SrSbBr (100) (Fdd2), 6.2 Å film
functional: PBEsol
remark: doubtful: the cells may differ in a second way, such as a distortion that only some of them made, so their differences needn't come from the stated change
electron affinity: 3.77 eV

GaAl3AsSb3 (R3m), neutral V_As center, 32-atom cell, from the pure elements
functional: WC
remark: doubtful: it includes the strain energy of another functional's geometry
defect formation energy: 3.34 eV

ordered GeS1.75Se0.25 (R3m), neutral V_Ge center (next to 6 S), 24-atom cell
functional: PBEsol
mean outward shift of the defect site's first shell of neighbours: 0.042 Å
largest shift of a host atom: 0.069 Å

MnFe3Pt2Ni2 (Pmmm), Pd_Pt center, 1 in 8
functional: PBEsol
substitution energy: 0.51 eV

molybdenum phosphide (MoP) (P63/mmc), (10-10)-oriented surface, 14.0 Å film
functional: r2SCAN
surface energy: 1.48 J/m2

HfRe2 (10-10) (P63/mmc), 13.6 Å film
functional: PBEsol
mean distance to the nearest neighbour: 2.680 Å
distance between the film's outermost nuclei: 11.86 Å
shortest distance between two atoms: 2.491 Å

Hf2ZrCN2 (I4/mmm), neutral C vacancy, 30-atom cell, from the pure elements
functional: PBE
defect formation energy: 1.69 eV

MgCd2Se3 (P21), In_Mg center, 1 in 4
functional: PBEsol
substitution energy: 2.17 eV

tantalum (Ta) (Im-3m), (110)-oriented surface, 20.9 Å film
functional: r2SCAN
remark: doubtful: it includes the strain energy of another functional's geometry
surface energy: 2.54 J/m2
observed: Ta (bcc, Im-3m): mean surface energy = 2.8 J/m²

B2NP (R3m)
functional: PW91
remark: doubtful: it includes the strain energy of another functional's geometry
energy of formation: -0.40 eV/atom

titanium nitride (TiN), (110)-oriented surface, 5.9 Å film
functional: PBE
work function: 3.26 eV
observed: TiN (Fm-3m): work function = 4.7 eV

HfZrSe6 (Pm)
functional: PBE+D3(BJ)
density of states within about 0.2 eV of the Fermi level: 0.144 states/eV per atom

rock-salt rubidium hydride
functional: r2SCAN
calculated widest gap near the Fermi level: 3.322 eV
calculated gap between filled and empty levels: 3.322 eV
observed: band gap = 4.91 eV (powder, optical transmission)

AlBiO3 (R-3)
functional: PBEsol
lattice constant a: 5.002 Å
lattice constant c: 19.97 Å
density: 6.537 g/cm³
mean distance to the nearest neighbour: 1.939 Å
shortest distance between two atoms: 1.902 Å
observed: AlBiO3 (perovskite, R3c): density = 8.201 g/cm³ (from unit-cell volume)

ordered NbW0.5Mo0.5 (Pmm2), Pb_Nb center (site 2 of 4), 25% Pb
functional: SCAN
density of states within about 0.4 eV of the Fermi level: 0.590 states/eV per atom

D022 VPt3 (100), 7.7 Å film
functional: PBEsol
surface energy: 2.61 J/m2